At the r2SCAN+U level, Li5Co3O8 in P2/m shows a mass density of 4.44 g/cm3 and an energy relative to competing phases of 7 meV/atom.
At the r2SCAN+D4 level, CSCl6 in P-1 shows an atomic volume of 24.4 A^3/atom.
According to r²SCAN, Li3InP2 in I-42d has an atomic volume of 18.0 A^3/atom.
According to r²SCAN, V2MnSi6 in C222 has a bulk modulus B of 182 GPa.
At the HSE06 level, CsRbTc2Cl6 in Fm-3m shows a magnetic moment of 0.00 μB/atom.
At the PBE level, Ni5AlSi2 in Pbam shows a formation energy of -0.49 eV atom⁻¹.
At the r²SCAN level, Rb4Na2Pd3H6 in C2/m shows a mass density of 3.81 g/cm3, an energy relative to competing phases of 30 meV/atom and an E_coh of 2.37 eV atom⁻¹.
At the r2SCANh level, delafossite CuTaN2 in R-3m shows a theoretical bandgap of 1.42 eV. Experimentally, it has a band gap of 1.5 eV (delafossite, powder, diffuse reflectance).
At the r2SCANh level, Tl2PtS2 in Pbam shows a theoretical bandgap of 0.54 eV.
At the r2SCAN+U level, NaLaNiMoO6 in R3 shows a magnetic moment of 0.00 μB/atom.
At the r²SCAN level, MnBi in P4/nmm shows a mass density of 7.39 g/cm3, an energy relative to competing phases of 246 meV/atom, an E_coh of 2.55 eV atom⁻¹ and a N(EF) of 0.33 per eV per atom. When MnBi (NiAs type, P63/mmc) is measured, the density is 9040 kg/m³.
According to r²SCAN, RbCuMoS4 in I-4 has a mass density of 3.43 g/cm3 and an E_coh of 4.02 eV atom⁻¹.
According to r²SCAN, SmZn3As3 in P6_3/mmc (remark: 4f moments left out) has a magnetic moment of 0.00 μB/atom.
According to r²SCAN, Na3LiBa in I4mm has a mass density of 1.70 g/cm3, an energy relative to competing phases of 50 meV/atom, an E_coh of 1.33 eV atom⁻¹ and a N(EF) of 0.70 per eV per atom.
According to r²SCAN, UPtGe in R3m (remark: the magnetic order is undecided) has a magnetic moment of 0.67 μB/atom.
According to r2SCAN+rVV10, AcCl2F in P6_3/mmc has a theoretical smallest direct bandgap minus fundamental bandgap of an isolated layer of 0.10 eV, an ionisation energy of a free-standing layer of 8.57 eV, a vacuum level offset ΔE_vac between the two sides of an isolated layer of 0.00 eV, a theoretical bulk-to-monolayer band-gap widening of 0.79 eV and a total magnetic moment per area of an isolated single layer of 0 μB per nm².